DFT results

## Ca3 Mg1 Ni8 O16 in Pm, monoclinic
r²SCAN results
volume: 9.5 Å³/atom

## Li3MgNiO2F3 in P4/nmm
r²SCAN results
volume: 8.6 Å³/atom

## As3 B4 Si1 in P-43m, cubic
r2SCAN+rVV10 results
volume: 13.4 Å³/atom

## Ge2 In1 S1 in P-3m1, trigonal
r2SCAN+rVV10 results
volume: 24.6 Å³/atom

## Ba3 Ge2 N6 Sr2 in C2/m, monoclinic
HSE results
volume: 19.2 Å³/atom

## CuSbTe2 in P63mc
r²SCAN results
volume: 28.5 Å³/atom

## GdAlNb2O6 in Ima2
r²SCAN results
volume: 11.8 Å³/atom

## monazite-type CaSO4
r2SCAN+rVV10 results
volume: 13.2 Å³/atom
experimental value: CaSO4 (Cmcm): volume 12.72 Å³/atom (diffraction)

## Ir1 Mg1 Rh1 S4 in Imma, orthorhombic
r²SCAN results
volume: 18.6 Å³/atom

## Ge1 Ru4 Sn1 Zr2 in R-3m, rhombohedral
r²SCAN results
volume: 15.9 Å³/atom

## Sb2Te2Se in P-3m1
r2SCAN+rVV10 results
volume: 31.5 Å³/atom
experimental value: Sb2Te2Se (R-3m): volume 30.32 Å³/atom (302 K, diffraction)

## O9 Sr6 Y2 in P-3m1, trigonal
r2SCAN+rVV10 results
volume: 15.9 Å³/atom

## S1 Se4 Te1 W3 in Cm, monoclinic
r2SCAN+rVV10 results
volume: 21.3 Å³/atom

## Ba1 Gd1 O3 in R-3c, rhombohedral
r²SCAN results
volume: 16.7 Å³/atom

## CaMg2N2 in P-3m1
HSE results
volume: 13.0 Å³/atom

## Cr3 Fe2 O12 in P21/c, monoclinic
r²SCAN results
volume: 14.3 Å³/atom

## B2 Ni1 O6 Zr1 in R-3, rhombohedral
r²SCAN results
volume: 9.7 Å³/atom

## Mg6 Nb1 O8 in P2/c, monoclinic
r²SCAN results
volume: 10.3 Å³/atom

## Bi1 Sn1 Te2 in R-3m, rhombohedral
r2SCAN+rVV10 results
volume: 31.9 Å³/atom

## VMo2 in P-3m1
r²SCAN results
volume: 14.8 Å³/atom

## Hf1 Nb4 O8 in P63/mmc, hexagonal
HSE results
volume: 12.0 Å³/atom

## monoclinic CoGe
r²SCAN results
volume: 13.0 Å³/atom

## Ag1 Cu7 P16 in P1, triclinic
r²SCAN results
volume: 16.3 Å³/atom

## In3 S2 in C2/m, monoclinic
r²SCAN results
volume: 28.5 Å³/atom